First-principles data

PbZn3Se2Te2 in Cm / PBEsol / average of the 4 shortest interatomic distances from the Zn site: 2.577 angstrom
NbS2, sheet / PET-MAD-S 1.6 (machine-learned potential) (remark: without LO-TO splitting) / ω<sub>max</sub>(Γ): 409 cm⁻¹
rock-salt HfC in Fm-3m, -1.6% (001) biaxial strain / PBE / DOS within ~0.2 eV of E<sub>F</sub>: 0.141 states/eV per atom / elastic strain energy: 11.91 meV/atom / mean in-plane normal stress in the tension-positive convention: -9.944 GPa
beta-BiAgSe<sub>2</sub> / MACE-MPA-0 (machine-learned potential) (remark: without LO-TO splitting) / ω<sub>max</sub>(Γ): 149 cm⁻¹
VNb<sub>2</sub>TaO<sub>8</sub> (vanadium niobium tantalum oxide) in Cmm2 / r2SCAN / DOS within ~0.4 eV of E<sub>F</sub>: 0.302 states/eV per atom / degree of spin polarisation around E<sub>F</sub>: 69.10 % / largest single-site spin moment (m<sub>max</sub>): 2.307 Bohr magnetons
TiO<sub>2</sub> (titanium oxide) in P6<sub>2</sub>22, (11-20) in-plane biaxial strain of -4.5%, no out-of-plane cell relaxation / PBEsol / mean nearest-neighbor separation: 1.775 angstrom / smallest first-neighbour distance of oxygen: 1.773 angstrom / largest O–ligand distance in the first coordination shell: 1.780 angstrom
BiNa<sub>3</sub>SbCl<sub>9</sub> in P3m1 / PBE / enthalpy of formation: -1.25 eV per atom
BaNi2As2 in C2/m / PBE / volume per atom: 20.5 Å³/atom
Fe-Pd-Pt-Ni compound Fe<sub>2</sub>PdPt<sub>3</sub>Ni<sub>2</sub> in Cmmm / WC / net magnetic moment μ: 1.14 Bohr magnetons per atom
ScTaO<sub>4</sub> (scandium tantalum oxide) in Cmmm / MACE-MPA-0 (machine-learned potential) / enthalpy of formation: -3.33 eV per atom
Co2Cu3Al2 in R3m, +1% biaxial strain in the (0001) plane / PBEsol / DOS within ~0.2 eV of E<sub>F</sub>: 0.762 states/eV per atom / degree of spin polarisation around E<sub>F</sub>: -49.51 % / largest single-site spin moment (m<sub>max</sub>): 1.624 Bohr magnetons / elastic strain energy: 2.174 meV/atom / mean in-plane normal stress in the tension-positive convention: 2.961 GPa
Hf₂S₂SeTe, sheet, +1% in-plane biaxial strain / HSE06@PBE / computed E<sub>g</sub> (direct): 1.653 eV
Li2O in Fm-3m, -2% biaxial strain in the (111) plane / LAK (remark: doubtful: the cell isn't fully relaxed) / elastic strain energy: 4.066 meV/atom / mean in-plane normal stress in the tension-positive convention: -5.297 GPa
LiCoF<sub>4</sub> (lithium cobalt fluoride) in P2<sub>1</sub>/c, ε_[100] = -2%, uniaxial / r2SCAN (remark: not the ground state) / softest optical mode frequency at q = 0 (negative if unstable): 76.37 cm⁻¹
NbWS<sub>3</sub>Se in P3m1 / PBE+D3(BJ) / volume per atom: 18.6 Å³/atom
Rb<sub>2</sub>PbO<sub>3</sub> (rubidium lead oxide) in Cmcm, +1.6% [100] uniaxial strain, lateral dimensions fixed / PBE+D3 / elastic strain energy: 1.099 meV/atom / uniaxial normal stress (compression negative): 0.992 GPa
TaPtSe<sub>4</sub> (tantalum platinum selenide) in P2/m, pressure: 1 GPa / vdW-DF / DOS within ~0.2 eV of E<sub>F</sub>: 0.582 states/eV per atom
Fe-Co-Pt-Ni compound Fe<sub>2</sub>CoPt<sub>3</sub>Ni<sub>2</sub> in Pmm2, +1% (001) biaxial strain / PBEsol / largest Pt–ligand distance in the first coordination shell: 2.652 angstrom / ε<sub>⊥</sub> (normal to the (001) plane): -1.090 %
ordered Sn<sub>0.625</sub>Si<sub>0.375</sub> in P-43m / GFN1-xTB (tight binding) (remark: without LO-TO splitting) / ω<sub>max</sub>(Γ): 353 cm⁻¹
Li<sub>3</sub>AgAuBr<sub>5</sub> (lithium silver gold bromide) in Imm2 / PBE+D3(BJ) (remark: without LO-TO splitting) / ω<sub>max</sub>(Γ): 277 cm⁻¹
Mg<sub>3</sub>FeTe<sub>4</sub> (magnesium iron telluride) in P-4m2, +2.4% (110) biaxial strain / LDA / volume per atom: 30.6 Å³/atom
W-Ni compound WNi in P4/mmm, +0.8% (001) biaxial strain / CHGNet 0.3.0 (machine-learned potential) / softest optical mode frequency at q = 0 (negative if unstable): 133.2 cm⁻¹
MgSn<sub>3</sub>O<sub>4</sub> (magnesium tin oxide) in I4mm / LDA / computed E<sub>g</sub> (direct): 1.967 eV
InP (indium phosphide) / LDA (remark: without LO-TO splitting) / ω<sub>max</sub>(Γ): 303 cm⁻¹ [expt.: highest zone-centre phonon 305 cm⁻¹ (zinc blende, single crystal, 300 K, Raman scattering)]
Ta<sub>6</sub>WB<sub>7</sub> (tantalum tungsten boride) in C2/m / MACE-MPA-0 (machine-learned potential) (remark: without LO-TO splitting) / ω<sub>max</sub>(Γ): 664 cm⁻¹
SnSi3C2Ge2 in Cm / LAK (remark: doubtful: it includes the strain energy of another functional's geometry) / enthalpy of formation: 0.36 eV per atom
PbNa<sub>2</sub>SiO<sub>4</sub> in Pmmm / PBE+D3(BJ) / volume per atom: 11.6 Å³/atom
2H-ZnS, wurtzite-type initial configuration / PBE / shear modulus (VRH average): 32.66 GPa / Young's modulus (Voigt–Reuss–Hill average): 84.84 GPa / elastic constant C<sub>11</sub>: 116.4 GPa / elastic constant C<sub>12</sub>: 52.45 GPa / elastic constant C<sub>13</sub>: 39.63 GPa [expt.: shear modulus 33.3 GPa (single crystal), Young's modulus 87.3 GPa (single crystal), C11 131.2 GPa, C12 66.3 GPa, C13 46 GPa (single crystal, ultrasonic)]
In4PAs3 in R3m, +1.5% biaxial strain in the (0001) plane / GFN1-xTB (tight binding) / elastic strain energy: 3.411 meV/atom / mean in-plane normal stress in the tension-positive convention: 1.290 GPa
PtSnS (platinum tin sulfide) in P2<sub>1</sub>3, applied [110]–[001] shear of +1.12% / HSE06@PBE / computed E<sub>g</sub> (direct): 1.255 eV
HfTiSe2Te2 in P3m1, -1.5% biaxial strain in the (0001) plane / LDA / computed E<sub>gap</sub>: 0.00 eV
HfS<sub>2</sub> (hafnium sulfide), atomically thin sheet, +3% in-plane uniaxial strain perpendicular to the shortest lattice vector / MACE-MPA-0 (machine-learned potential) (remark: without LO-TO splitting) / ω<sub>max</sub>(Γ): 316 cm⁻¹